dilithium tungstate-I by RPBE -> unit cell dimension a 14.816 Å, c lattice constant 9.881 Å; vs experimental value: a = 14.361, c = 9.602 Å (phenakite type, single crystal, X-ray diffraction)
spinel CuRh2S4 (Fd-3m) by revTPSS -> net magnetization 0.00 μB/atom
cadmium dichloride (R-3m) by PET-MAD (a learned potential that was trained on r2SCAN), at its own relaxed structure and not DFT's -> atomic volume 25.8 A^3/atom; vs experimental value: volume 24.94 Å³/atom (diffraction)
B27 titanium monosilicide by HSE06 -> unit cell dimension a 6.465 Å, b lattice parameter 3.623 Å, c lattice constant 4.970 Å; vs experimental value: a = 6.55, b = 3.64, c = 4.99 Å (published cell of synthetic TiSi, on the paper's own axes)